Y3O in P6322, neutral O vacancy, 24-atom cell, Y-rich; MACE-MPA-0 (machine-learned potential); ΔEf: -0.2 eV
monoclinic platinum ditelluride (PtTe2) in C2/m, No. 12, two-dimensional (2D) nanosheet, 2-layer slab; GAM; work function φ: 4.3 eV; vs experimental value: PtTe2 (1T, P-3m1): work function 4.65 eV (single crystal, (001) face, ultraviolet photoelectron spectroscopy)
tetragonal CrHf2N4Ti in I-4m2, No. 119, Fe on the Cr site (Fe_{Cr}), 1 in every 4 substituted; GGA-PBEsol (remark: doubtful); total spin magnetic moment of the cell: 10.56 Bohr magnetons
Ti3ZnO in Cmcm, neutral O vacancy, 30-atom cell; r2SCAN meta-GGA; mean outward relaxation of the nearest neighbours around the defect: 0.010 angstrom; maximum host-atom displacement Δr_max: 0.089 angstrom
TaNb2C3 in P4/nmm, (100) surface, 9.4 Å film; optB88-vdW (remark: doubtful: it includes the strain energy of another functional's geometry); surface energy: 3.4 J/m2
CoPd3PtNi4 in Fmm2; PET-OMat-S (machine-learned potential); V/N: 13 Å3/atom
wurtzite indium phosphide, Bi on the In site (Bi_{In}), 1 in every 24 substituted; r2SCAN meta-GGA; theoretical largest energy gap near the Fermi level: 0.668 eV; theoretical energy gap between occupied and unoccupied states: 0.668 eV; vs experimental value: InP (P63mc): band gap 1.42 eV (nanostructure, 300 K, photoluminescence)
hexagonal silver carbonate (Ag2CO3) in P-6, No. 174, In on the C site (In_{C}) (site 3 of 3), 1 in every 6 substituted; DD-r2SCANH; total spin magnetic moment of the cell: 1 Bohr magnetons; largest on-site spin moment: 0.082 Bohr magnetons
orthorhombic SrTe2 in Pnma, No. 62, Se on the Te site (Se_{Te}) (8-fold site), 12.5% Se doping; HSE06 hybrid DFT; length of lattice vector a: 8.029 angstrom; unit-cell parameter b: 4.366 angstrom; lattice constant c: 11.15 angstrom; average distance from the impurity site to the 8 nearest atoms: 3.301 angstrom; relative change in volume per atom: -1.976 %
orthorhombic Au4V in Fmmm, No. 69, neutral H interstitial (H_{i}), 30-atom simulation cell; r2SCAN meta-GGA; maximum host-atom displacement Δr_max: 0.166 angstrom
orthorhombic CuGaZr in Pnma, No. 62, Li on the Cu site (Li_{Cu}), 1 in every 8 substituted; HSE06 hybrid DFT; density of states within about 0.4 eV of the Fermi energy: 0.483 states/eV per atom
Ru5W, slab model of the (10-10) surface, thickness ≈ 8 Å, indexed as {11-20} in the underlying hexagonal cell, Co substituted for the outermost Ru; PBEsol+DMFT; long-time d-shell moment in the paramagnet (maximum over sites): 1.051 Bohr magnetons; max. d-shell μ_inst: 1.695 Bohr magnetons; quasiparticle mass renormalization: 2.132
orthorhombic AgSeY2 in Cmcm, No. 63; HSE06 hybrid DFT (remark: doubtful: it includes the strain energy of another functional's geometry); formation enthalpy: -1.2 eV/atom
Ca4RhAu3 in R-3m; HSE06 hybrid DFT (remark: doubtful: it includes the strain energy of another functional's geometry); formation enthalpy: -0.6 eV/atom
orthorhombic CdS3Te2Zn4 in Imm2, No. 44; Stillinger-Weber (force field); V/N: 24 Å3/atom
triclinic Ga3LaMg9 in P-1, No. 2, In on the Mg site (In_{Mg}) (12-fold site), 1 in every 18 substituted; HSE06 hybrid DFT; density of states within about 0.4 eV of the Fermi energy: 0.345 states/eV per atom